DFT results

Within HSE06, Cd4 S1 Se3 in Pmmm (lattice parameters set to Sn4SSe3 values) (remark: doubtful) is found to have a calculated band-gap energy of 0.4 eV.

Within r2SCAN, N2 Sr1 Zr1 in R-3m ((0001) in-plane biaxial strain of +3.6%) is found to have a calculated band-gap energy of 0.8 eV.

Within HSE06, CuPN2 in I-42d is found to have a calculated band-gap energy of 3.4 eV.

Measurements on unstrained Nb3Au (A15, Pm-3n) find a band gap of 0 eV (a metal, no gap). A15 Nb3Au ((111) biaxial strain, ε∥ = +3%, ε⊥ = 0) was studied in OFR2, where its calculated band-gap energy equals 0.0 eV.

Within PBEsol, Cd4SiGeO8 in F-43m is found to have a calculated band-gap energy of 0.9 eV.

Within evGW@r2SCAN, K2AlH5 in P4/mmm is found to have a calculated band-gap energy of 5.7 eV.

Within rSCAN, TaV2SiC4 in P3m1 is found to have a calculated band-gap energy of 0.0 eV.

When unstrained V3Si (Pm-3n) is measured, the band gap is 0 eV (a metal, no gap). Within HSE06, A15 V3Si (+0.8% strain applied along the [111] axis) is found to have a calculated band-gap energy of 0.0 eV.

Within HISS, C3 V2 Zr4 in P31m is found to have a calculated band-gap energy of 0.0 eV.

Within HSE06, CdZn4S4Se in R3m is found to have a calculated band-gap energy of 1.8 eV.

Cd1 I6 Sr2 in P-31m was studied in HSE06+D3, where its calculated band-gap energy equals 3.5 eV.

Experimentally, unstrained CuGaTe2 (chalcopyrite, I-42d) has a band gap of 1.23 eV. chalcopyrite CuGaTe2 in I-42d (+2% strain applied along the [100] axis) was studied in SCAN, where its calculated band-gap energy equals 0.4 eV.

Within PBEsol, TaNi2Ga in P4/mmm (on the lattice of VNi2Ga) is found to have a calculated band-gap energy of 0.0 eV.

Ag1 Ge1 In1 S2 Te2 in C2 was studied in r2SCAN, where its calculated band-gap energy equals 1.5 eV.

Within HISS, O6 Sn1 Sr2 Ti1 in C2/m is found to have a calculated band-gap energy of 5.8 eV.

Within RS-DDH, Ag1 Sc1 Se2 in P-421m is found to have a calculated band-gap energy of 1.2 eV.